Simulation summary

When rhombohedral ordered Hg₀.₅Zn₀.₅S₀.₅Te₀.₅ (R3m, rhombohedral) is calculated with PET-OMat-S (machine-learned potential), the C44 is 16.15 GPa, the Poisson's ratio from the Hill-averaged bulk and shear moduli is 0.314, the aggregate compressional wave velocity V_P is 3.350 km s⁻¹, the transverse sound velocity v_t of the polycrystalline aggregate is 1.743 km s⁻¹ and the Debye temperature from elastic constants is 190.8 K.

When LaCuAs2 (P4/nmm) is calculated with LDA, the V/N is 19.8 Å3/atom.

When AgMo3 (P4/mmm) is calculated with PBE (remark: doubtful), the D(E) averaged from about 0.2 eV below to about 0.2 eV above E_F is 0.987 states/eV per atom.

When delafossite copper gallium oxide (R-3m, rhombohedral) (+2% biaxial strain in the (0001) plane, other dimensions held) is calculated with HSE06, the calculated lowest direct bandgap is 3.596 eV. Experimentally, unstrained CuGaO2 (Pna21) has a band gap of 1.47 eV (powder, diffuse reflectance absorption edge).

When B2 AgCd (+2.4% uniaxial strain along [111], other dimensions held) is calculated with PBEsol, the D(E) averaged from about 0.2 eV below to about 0.2 eV above E_F is 0.249 states/eV per atom, the average Fermi velocity is 15.44 10⁵ m/s, the direction-averaged Drude plasma frequency is 9.174 eV, the Drude plasma frequency for light polarized in the basal plane is 9.157 eV, the bare c-axis plasma frequency ω_p,c is 9.209 eV and the ⟨ρλ⟩ (orientational average) is 8.942 10⁻¹⁶ Ω m².

We ran PBEsol on GaAlSb2 (P-4m2) and found that its density is 4.890 g/cm3, its avg. NN distance r_NN is 2.655 Å, its cell parameter a is 4.341 Å, its unit-cell parameter c is 6.131 Å and its avg. NN distance at the Sb site (4 neighbors) is 2.657 Å.

When rock-salt tantalum monocarbide (Fm-3m, cubic) (+1% biaxial strain in the (001) plane) is calculated with r2SCAN, the product of resistivity and electron mean free path in the ab plane is 7.090 10⁻¹⁶ Ω m², the ρ_0 × λ (∥ c) is 7.066 10⁻¹⁶ Ω m², the strain energy is 5.867 meV/atom and the mean in-plane normal stress in the tension-positive convention is 8.272 GPa.

We ran PBEsol on hexagonal beryllium (Be) (P6₃/mmc, hexagonal) and found that its V/N is 7.9 Å3/atom. Experimentally, it has a volume of 8.11 Å³/atom (diffraction).

We ran GW (G0W0@PBE) on diamond (carbon) and found that its calculated lowest direct bandgap is 7.438 eV. In the lab, C (Fd-3m) shows a smallest direct gap of 7.0 eV (diamond, approximate, optical spectrum threshold).

We ran PET-OMat-S (machine-learned potential) on 3C-SiC (F-43m) (-2% uniaxial strain along [110]) and found that its V/N is 10.3 Å3/atom. Measurements on unstrained SiC (F-43m) find a volume of 10.35 Å³/atom (diffraction).

When GaAl2PSb2 (P3m1) is calculated with PBEsol (remark: without LO-TO splitting), the highest phonon wavenumber at q = 0 (without LO–TO splitting) is 410 1/cm.

When trigonal CdMg₂N₂ (P-3m1, trigonal) is calculated with r2SCAN, the V/N is 12.6 Å3/atom.

When brucite MgH2O2 (P-3m1) (+1% uniaxial strain along [11-20]) is calculated with PBE+rVV10L, the strain energy is 0.256 meV/atom and the tension-positive uniaxial stress is 1.442 GPa.

When β-cristobalite silicon dioxide (I-42d, tetragonal) is calculated with PET-OMAD-S (machine-learned potential), the Hill shear modulus is 29.38 GPa, the VRH-averaged elastic modulus E is 61.09 GPa, the C11 is 80.52 GPa, the C12 is -38.29 GPa, the C13 is 13.30 GPa and the C33 is 77.90 GPa. As measured, SiO2 (amorphous, vitreous) has a shear modulus of 31 GPa (298 K) and a Young's modulus of 73 GPa (298 K).

We ran PBEsol on cubic K₄ClF₃ (Pm-3m, cubic) and found that its density is 2.313 g/cm3, its avg. NN distance r_NN is 2.816 Å, its cell parameter a is 5.632 Å, its Cl–neighbour distance averaged over the 6 closest atoms is 2.816 Å and its F–neighbour distance averaged over the 6 closest atoms is 2.816 Å.

When tetragonal SrPbTe₂ (P4/mmm, tetragonal) is calculated with PBEsol, the bulk elastic modulus is 40 GPa.

When cubic LuTi₃H₈ (Pm-3m, cubic) is calculated with PBEsol, the bulk elastic modulus is 134 GPa.

When rhombohedral AlBAs₂ (R3m, rhombohedral) is calculated with PBEsol, the frequency of the lowest Γ-point optical mode (negative values denote imaginary frequencies) is 84.56 1/cm, the mean κ_lat (T = 300 K) is 56.23 W/mK, the 300 K lattice thermal conductivity (LTC) transverse to the c axis is 60.66 W/mK and the mean phonon thermal conductivity κ_ph at 300 K, excluding phonon-isotope scattering is 56.77 W/mK.

We ran revPBE+D3(BJ) on sphalerite-type cadmium telluride (-1.5% biaxial strain in the (001) plane) and found that its calculated bandgap is 0.80 eV. When unstrained CdTe (F-43m) is measured, the band gap is 1.56 eV (0 K).

When 2H-cuprous aluminate (P6₃/mmc, hexagonal) is calculated with PBEsol, the density is 5.124 g/cm3, the avg. NN distance r_NN is 1.869 Å, the cell parameter a is 2.851 Å, the unit-cell parameter c is 11.29 Å and the avg. NN distance at the Al site (6 neighbors) is 1.908 Å. As measured, it has a = 2.863, c = 11.314 Å. As measured, CuAlO2 (rhombohedral, R-3m) has a density of 5.104 g/cm³ (X-ray).

We ran PET-MAD-S 1.6 (machine-learned potential) on NaMgAs (P4/nmm) and found that its V/N is 22.7 Å3/atom. As measured, NaMgAs (P4/nmm) has a volume of 23.18 Å³/atom (diffraction).

We ran revPBE on cubic Zr₄CN₃ (Pm-3m, cubic) and found that its calculated bandgap is 0.00 eV.

We ran PET-OMAD-S (machine-learned potential) on wurtzite beryllia (P6₃mc, hexagonal) (at 12 GPa) (remark: without LO-TO splitting) and found that its highest phonon wavenumber at q = 0 (without LO–TO splitting) is 902 1/cm. Experimentally, BeO (bromellite, P63mc) at ambient pressure has a highest zone-centre phonon of 1097 cm⁻¹ (Raman).

We ran PBEsol on tetragonal B₂NP (I-42d, tetragonal) (+1% biaxial strain in the (110) plane) and found that its cell parameter a is 4.120 Å, its unit-cell parameter c is 8.151 Å, its density is 3.198 g/cm3, its avg. NN distance r_NN is 1.710 Å, its shortest bond length from N to its first coordination sphere is 1.636 Å and its longest N–neighbour distance in the first coordination sphere is 1.646 Å.